When unstrained ZnS (P63mc) is measured, the volume is 19.81 Å³/atom (diffraction). hexagonal ZnS (+0.75% uniaxial strain along [0001]) was studied in Stillinger-Weber (force field), where its volume equals 20 Å³ per atom.

W$_6$Ta (space group Fmmm, No. 69) (-2% biaxial strain in the (010) plane) was studied in SevenNet-l3i5 (machine-learned potential), where its volume equals 16 Å³ per atom.